{"compound": "KNaO6Ta2", "space_group": "No. 38", "method": "HSE06@PBE", "theoretical minimum direct band gap [eV]": 4.173}
{"compound": "2H-Se2W", "system": "under +3.38% shear between [11-20] and [1-100]", "method": "r2SCAN", "theoretical minimum direct band gap [eV]": 1.588, "measured": "unstrained Se2W (P63/mmc): smallest direct gap = 1.69 eV (0 K, reflectance of the A exciton)"}